B3LYP run on alpha-Ga2O3 finished: formation energy per atom = -1.9 eV per atom [experiment: Ga2O3 (C2/m): formation enthalpy = -1080 kJ/mol (298 K)]
r2SCAN run on Ni15O16(10-14) surface in R-3m finished: r2SCAN-calculated adsorption energy E_ads for H2O = -0.74 eV, r2SCAN-calculated adsorption energy E_ads for NH3 = -0.96 eV, adsorption energy of H2O relative to that of NH3 at the r²SCAN level = 0.224 eV
r2SCAN run on Al3Zr3C in Fd-3m, O_i finished: binding energy (BE) of one additional O atom = 5.02 eV, lattice volume expansion due to a single oxygen interstitial = -0.3 Å^3, net spin moment change of the simulation cell after inserting one oxygen atom = 0.00 Bohr magnetons
r2SCAN run on PbY4S2 in Cmcm finished: calculated energy band gap = 0.0 eV
r2SCAN+rVV10 run on LuKO2 in R-3m finished: G = 63 GPa, elastic modulus (E) = 157 GPa
r2SCAN+rVV10 run on Cu5Sm4P7 in I-42m finished: formation energy per atom = -0.9 eV per atom
r2SCAN+rVV10 run on C6H6O8N4F4 in P2_1/c finished: calculated density = 2.05 g/cc, signed distance to the hull of all other phases (positive above) = 453 meV/atom, E_coh = 4.48 eV per atom
r2SCAN+rVV10 run on ZnPdSr2 in R3m finished: bulk modulus B0 = 27 GPa
r2SCAN run on Y2PbO in I-42d, (110) surface finished: IP = 3.4 eV
r2SCAN+rVV10 run on LaCO in C2/m finished: formation energy per atom = -2.1 eV per atom [experiment: formation enthalpy = -2.313 eV/atom (CO equilibrium pressure over La2O3 + C)]
PET-MAD, on structures that it relaxed and DFT didn't run on NiCrP(210) surface in Pnma (remark: on (210), next to Cr, Ni and P) finished: MLIP energy of adjacent coadsorbed N2 fragments (MLIP-relaxed structures) = -0.33 eV
r2SCAN run on Ti3B4 in Immm, Zr as a dilute alloying solute finished: dilute heat of solution of Zr = 0.36 eV, solution energy of Zr at the solubility limit = 0.43 eV, change in crystal volume on incorporating a single zirconium impurity = 5.8 Å^3
r2SCAN+rVV10 run on ZnCu2(01-11) surface in P-3m1 finished: work function = 4.9 eV
r2SCAN run on AlLi3H6(01-12) surface in R-3 finished: surface energy γ = 0.5 J m⁻²
r2SCAN run on Ag2C3S3 in P-1 finished: atomic volume = 17 Å³ per atom
PBEsol run on Zr6GaN4 in Cmcm finished: atomic volume = 14 Å³ per atom
HSE06 run on GdNa3I2Br4 in C2 finished: calculated minimum direct band gap = 4.37 eV
r2SCAN with spin-orbit coupling run on Ba3In2O6 in I4/mmm finished: r2SCAN spin splitting at the valence band maximum = 0.000 meV, r²SCAN linear spin-splitting constant α_VBM = 0.00 eV Å, Rashba character of the spin texture around the valence band maximum in r²SCAN = 0.00 %, conduction-band-edge spin splitting calculated with r²SCAN = 0.000 meV, linear spin-splitting coefficient at the conduction band minimum (r2SCAN) = 0.00 eV Å
r2SCAN run on Ir2Ni3 in R-3m, no spin finished: atomic volume = 12 Å³ per atom
a constant relaxation time in r2SCAN with spin-orbit coupling run on HgYCsTe3 in Cmcm, temperature: 300, doping: 20 finished: Seebeck coefficient at 300 K and an electron concentration of 10²⁰ cm⁻³ in the constant relaxation time approximation = -87 uV/K, constant-relaxation-time thermoelectric power for 10²⁰ holes/cm³ at 300 K = 84 uV/K
the study of a defect in DD-RSH-CAM (with r2SCAN+rVV10's lattice and size correction) run on ordered Hg0.25Zn0.75Te in Pmn2_1, As_i finished: depth of the defect donor level below the conduction band edge (DD-RSH-CAM functional) = 1.11 eV, DD-RSH-CAM acceptor ionisation energy of the defect, measured from the valence band edge = 1.11 eV, deepest defect level from the nearest band edge (DD-RSH-CAM) = 0.98 eV
derived from a search for surface states (r2SCAN) run on V2Ca2O7 in P-1 (remark: may differ on a face or cut of like energy) finished: semilocal Eg(surface)/Eg(bulk) = 91 %
r2SCAN run on Ga2ZnNi5 in Cmmm finished: net magnetization = 0.0 μB per atom
r2SCAN run on Ba2CaSeO6 in Fm-3m finished: calculated minimum direct band gap = 3.07 eV